Simulation summary

- Ga8P7Sb (I-42m), +0.8% biaxial strain in the (001) plane: GFN1-xTB (tight binding) volume 23 Å³/atom
- ScRuAl$_5$ (P4/mmm, No. 123): PBEsol volume 17 Å³/atom
- Mg$_2$ScCd (I4/mmm, No. 139): PET-OMat-S (machine-learned potential) volume 22 Å³/atom
- Rb$_2$ZnCl$_2$Br$_2$ (I4/mmm, No. 139): PBEsol density 3.765 g/cm³, mean distance to the nearest neighbour 2.757 Å, lattice constant a 5.001 Å, lattice constant c 16.47 Å, mean distance from the Zn site to its 6 nearest neighbours 2.517 Å
- RuPt$_2$Ni$_2$Ga$_5$ (P4mm, No. 99): LDA calculated band gap 0.0 eV
- Hf$_7$P$_3$ (P6$_3$mc, No. 186): PBEsol density of states within about 0.4 eV of the Fermi level 0.804 states/eV per atom
- AgAlS2 (R3m): TASK calculated smallest direct gap 3.052 eV [experiment: AgAlS2 (I-42d): band gap 3.13 eV (single crystal, room-temperature gap)]
- Sr3Ta2O8 (R-3m), -1% uniaxial strain along [1-100]: MACE-MPA-0 (machine-learned potential) (remark: doubtful: the cells may differ in a second way, such as a distortion that only some of them made, so their differences needn't come from the stated change) energy relative to the unstrained cell -1.086 meV/atom, uniaxial stress, positive in tension -1.257 GPa
- C$_4$H$_{16}$Cl$_6$N$_2$Pt (Immm, No. 71), -1.6% uniaxial strain along [100]: WC calculated smallest direct gap 2.173 eV
- BaPtPb (P2$_1$3, No. 198): PBEsol (remark: doubtful: the average over energy may be far from the value at the Fermi level itself, and can even change the other way) density of states within about 0.4 eV of the Fermi level 0.407 states/eV per atom
- Ba2PtCu (R3m): PBEsol volume 35 Å³/atom
- CoPt$_2$Cu$_2$ (P$\bar{3}$m1, No. 164): EAM (force field) (remark: without LO-TO splitting) highest zone-center phonon 266 cm-1
- S (Cmcm, No. 63), at 4.5 GPa: rev-vdW-DF2 volume 20 Å³/atom [experiment: S (Fddd) at ambient pressure: volume 25.52 Å³/atom (diffraction)]
- monteponite (CdO): LDA density of states within about 0.4 eV of the Fermi level 0.307 states/eV per atom
- WNi$_2$Si$_3$ (Pmc2$_1$, No. 26), -0.75% biaxial strain in the (100) plane: PET-OMAD-S (machine-learned potential) volume 13 Å³/atom
- BaB$_2$GeO$_6$ (R$\bar{3}$, No. 148): r2SCAN (remark: doubtful) hole mass (harmonic mean over directions) 2.285 m_e
- ordered BaMg$_{0.75}$Zn$_{0.25}$ (P4/mmm, No. 123), +2.4% biaxial strain in the (001) plane: r2SCAN strain normal to the (001) plane -2.754 %
- Ga$_2$AlPAs$_2$ (Imm2, No. 44), -1% biaxial strain in the (010) plane: HSE06@PBE calculated band gap 1.9 eV
- Mg$_2$Ta$_2$O$_7$ (C2/m, No. 12), -1% uniaxial strain along [100]: r2SCAN onset of strong absorption (10 per μm) 5.075 eV, reflectance at 589 nm 10.18 %, refractive index at 589 nm 1.937, extinction coefficient at 589 nm 0.000, refractive index at 193 nm 2.256, extinction coefficient at 193 nm 0.532
- C$_4$H$_8$N$_2$O$_3$ (P2$_1$, No. 4), at 3 GPa: r2SCAN+D3(BJ) volume 7 Å³/atom [experiment: C4H8N2O3 (P21) at ambient pressure: volume 8.03 Å³/atom (90 K, diffraction)]
- RbNa2Tl3I6 (C2/m): HSE06 calculated smallest direct gap 3.579 eV, hole mass (harmonic mean over directions) 0.809 m_e
- Ti8Rh (I4/mmm): r2SCAN calculated band gap 0.0 eV
- SnGe$_2$SeTe$_2$ (I4/mmm, No. 139): B3LYP (remark: doubtful) calculated smallest direct gap 0.896 eV
- Mg4La4Li3CdIn4 (P-43m): HSE06 volume 26 Å³/atom
- UAu$_2$B$_2$C (I4/mmm, No. 139): LDA density of states within about 0.4 eV of the Fermi level 1.161 states/eV per atom, largest spin moment on one atom 1.892 μB
- ordered Sn$_{0.5}$Ge$_{0.5}$S$_{0.5}$Se$_{0.5}$ (Pm, No. 6), +1.5% shear strain between [100] and [001]: HLE16 electron effective mass 0.36 m_e
- Cs-I: LDA density of states within about 0.2 eV of the Fermi level 1.291 states/eV per atom, mean Fermi velocity 5.253 10⁵ m/s, shear modulus (Hill average) 3.08 GPa, Young's modulus (Hill average) 7.93 GPa, elastic constant C11 8.98 GPa, elastic constant C12 4.90 GPa [experiment: shear modulus 0.65 GPa (bcc, 298 K), Young's modulus 1.7 GPa, C11 2.47 GPa (bcc, single crystal, 78 K), C12 2.06 GPa (cubic, single crystal, 78 K)]
- TaCr8 (I4/mmm): PET-OMat-S (machine-learned potential) shear modulus (Hill average) 104.9 GPa, Young's modulus (Hill average) 270.3 GPa, elastic constant C11 387.8 GPa, elastic constant C12 122.6 GPa, elastic constant C13 122.5 GPa, elastic constant C33 401.7 GPa
- HfTa2Te6 (C2/m), at 2 GPa: rev-vdW-DF2 density of states within about 0.2 eV of the Fermi level 0.549 states/eV per atom
- Na$_2$CoNiO$_4$ (C2/m, No. 12): MACE-MPA-0 (machine-learned potential) lowest optical phonon at the zone centre (negative if imaginary) 154.0 cm⁻¹
- α-MoB2 (P6/mmm): HISS density of states within about 0.2 eV of the Fermi level 0.389 states/eV per atom, mean Fermi velocity 8.041 10⁵ m/s
- RhPbS (P21/c): SCAN volume 20 Å³/atom